hexagonal-diamond Ge, substitutional manganese impurity, site fraction 1/48
functional: TASK
remark: doubtful: the moment doesn't fit the electron count, so bands are partly filled on this k-mesh
cell spin magnetic moment: 3.5 Bohr magnetons
max. atomic spin moment ms: 3.845 Bohr magnetons

Pt4Co2CuFe2 [C2/m]
functional: MACE-MPA-0 (machine-learned potential)
transverse wave speed cT in a polycrystalline solid: 2.266 km/s
elastic-constant Debye temperature TD: 316.8 K

H2P2ZrO6 [P-3]
functional: r2SCAN+D3(BJ)
lattice parameter a: 5.428 angstrom
mass per unit volume: 3.051 g cm⁻³
mean nearest-neighbor separation: 1.525 angstrom
experimental value: a = 5.418, c = 5.579 Å (X-ray powder diffraction)

PtSrO3 [R-3]
functional: r2SCAN
lattice parameter a: 5.542 angstrom
lattice parameter c: 15.88 angstrom
mass per unit volume: 7.803 g cm⁻³
mean nearest-neighbor separation: 2.098 angstrom
smallest interatomic separation: 2.036 angstrom

La4YSn3 [I4/mcm]
functional: MACE-MPA-0 (machine-learned potential)
ΔHf: -0.74 eV/atom

2H-NiBaO3 [P6_3/mmc], sodium-on-barium substitution, site fraction 1/6
functional: rev-vdW-DF2
substitution energy E_sub: 4.88 eV

Bi2CuTi4 [I4/mcm]
functional: PBEsol
ΔHf: -0.20 eV/atom

YSI [Pmmn], two-dimensional (2D) nanosheet, 1-layer slab
functional: HSE06+D3
energy of cleavage: 0.12 J/m^2

Cu2Ru3Ir [P-3m1]
functional: HSE06
theoretical bandgap energy: 0.00 eV

CrW8(110) slab [I4/mmm], t_film = 13.2 Å
functional: HSE06
theoretical bandgap energy: 0.00 eV

ordered SnS1.5Te0.5 [P3m1], bismuth-on-tellurium substitution, site fraction 1/4
functional: TM
remark: doubtful: it includes the strain energy of another functional's geometry
substitution energy E_sub: 0.25 eV

GaIr3Hf3Ge2(10-10) slab [P-62m], t_film = 5.6 Å
functional: PBEsol
density of states within about 0.2 eV of the Fermi energy: 0.686 states/eV per atom

Al2Ga2B2AsP5 [C2]
functional: r2SCAN
ΔHf: -0.33 eV/atom

TaGaBaO5 [C2/c]
functional: WC
theoretical widest band gap in the vicinity of the Fermi level: 3.232 eV
theoretical energy gap between occupied and unoccupied states: 3.232 eV

corundum-type V2O3 [R-3c], lithium-on-vanadium substitution, site fraction 1/16
functional: PBEsol
remark: doubtful
substitution energy E_sub: -0.27 eV

zinc-blende GaP [F-43m], V substituting for Ga, 1 in 27
functional: PBEsol+DMFT
long-time d-shell moment in the paramagnet (maximum over sites): 2.140 Bohr magnetons
maximum instantaneous local moment of a d shell: 2.507 Bohr magnetons

ZrS2Br2 [C2/m], sheet, 3 layers
functional: r2SCAN+D3(BJ)
theoretical bandgap energy: 1.76 eV

MgCd3Cu6Ga2 [P3m1]
functional: r2SCAN+D4
density of states within about 0.4 eV of the Fermi energy: 0.195 states/eV per atom

Ta4CoP [P4/mcc], (101) surface, 7.7 Å film
functional: r2SCAN
theoretical bandgap energy: 0.00 eV

SrCo3B2 [P6/mmm], neutral Sr vacancy, 36-atom cell
functional: HSE06
density of states within about 0.4 eV of the Fermi energy: 0.187 states/eV per atom

ordered Mg0.5Zn0.5S0.5Se0.5 [Pm], gallium-on-zinc substitution (next to 1 S and 3 Se), Ga doping level: 12.5%
functional: LDA
remark: doubtful: the moment doesn't fit the electron count, so bands are partly filled on this k-mesh
cell spin magnetic moment: 0.823 Bohr magnetons
max. atomic spin moment ms: 0.166 Bohr magnetons

TiScSr2O6 [C2/m]
functional: r2SCAN
remark: doubtful
density of states within about 0.4 eV of the Fermi energy: 0.488 states/eV per atom

SnCd4S4Se [R3m]
functional: PET-OMat-S (machine-learned potential)
remark: without LO-TO splitting
highest Γ-point phonon frequency: 239 1/cm

Pt2RhTi3, (110) thin film, ~8 Å slab cut parallel to the {110} planes of the tetragonal parent structure
functional: PBEsol
lattice parameter a: 3.983 angstrom
cell parameter along the b axis: 11.19 angstrom
mean nearest-neighbor separation: 2.668 angstrom
out-of-plane distance between the outermost atoms: 6.330 angstrom